Simulation summary

Calculations on PbSbO2I (space group Cmcm, orthorhombic) with GGA-PBEsol yield a volume of 21.3 Å³/atom.
Calculations on Cs6K4AgAuBi4 (space group C2/m, monoclinic) with PET-MAD-S 1.6 (machine-learned potential) yield a volume of 42.8 Å³/atom.
Calculations on InGaAs2 (space group Cmmm, orthorhombic) with MACE-MPA-0 (machine-learned potential) yield a volume of 28.3 Å³/atom.
Calculations on ScTe (space group P4/nmm, tetragonal) with GGA-PBEsol yield a volume of 24.2 Å³/atom. Experimentally, ScTe (P63/mmc) has a volume of 24.71 Å³/atom (293 K, diffraction).
With r2SCAN+SOC, we obtain for Hf2ZrTiPd4Ge8 (space group I4mm) a volume of 16.8 Å³/atom.
Calculations on RhCu6Ag2 (space group Imm2) with r²SCAN yield a volume of 13.0 Å³/atom.
Calculations on KTiS2 (space group R3m, rhombohedral) with r²SCAN yield a volume of 20.6 Å³/atom.
Calculations on Nb5Rh (space group P2/m) with r²SCAN yield a volume of 17.2 Å³/atom.
With MACE-MPA-0 (machine-learned potential), we obtain for Zr5O8 (space group R-3m, rhombohedral) a volume of 14.0 Å³/atom.
With PET-OMat-S (machine-learned potential), we obtain for BaAgSi (space group Immm) a volume of 28.3 Å³/atom.
Calculations on Zr2TaNbNi4Ge8 (space group I4mm) with GGA-PBEsol yield a volume of 15.1 Å³/atom.
Calculations on NbRu3Co2Al4 (space group P4mm) with MACE-MPA-0 (machine-learned potential) yield a volume of 13.5 Å³/atom.
Calculations on TaTi2Cr3P3 (space group Amm2) with PET-OMat-S (machine-learned potential) yield a volume of 12.9 Å³/atom.
Calculations on BaInAlTe4 (space group P4/nbm, tetragonal) with PET-MAD-S 1.6+D3(BJ) (machine-learned potential) yield a volume of 36.9 Å³/atom.
With MS-B86bl, we obtain for L12 DyAl3 a volume of 19.2 Å³/atom.
With r2SCAN+SOC, we obtain for Hf2As (space group P-62m, hexagonal) a volume of 19.0 Å³/atom.
With MS-PBEl, we obtain for Ti4N (space group Pm-3m, cubic) a volume of 14.5 Å³/atom.
With GGA-PBEsol, we obtain for Sc4BiSbS2 (space group C2/c, monoclinic) a volume of 21.3 Å³/atom.
Calculations on TaNb5In2 (space group I4/mmm) with optB88-vdW yield a volume of 19.1 Å³/atom.
Calculations on HfTa2Al2 (space group P4/mbm, tetragonal) with GGA-PBEsol yield a volume of 17.4 Å³/atom.
Calculations on In2FeRuGa2 (space group Amm2, orthorhombic) with GGA-PBEsol yield a volume of 16.1 Å³/atom.
With GGA-PBEsol, we obtain for Ag3Al (space group C2/c, monoclinic) a volume of 16.3 Å³/atom.
Calculations on HfCoSi (space group I4/mmm, tetragonal) with MACE-MPA-0 (machine-learned potential) yield a volume of 14.8 Å³/atom.
With r²SCAN, we obtain for stannite-type Cu2ZnGeTe4 a volume of 27.2 Å³/atom.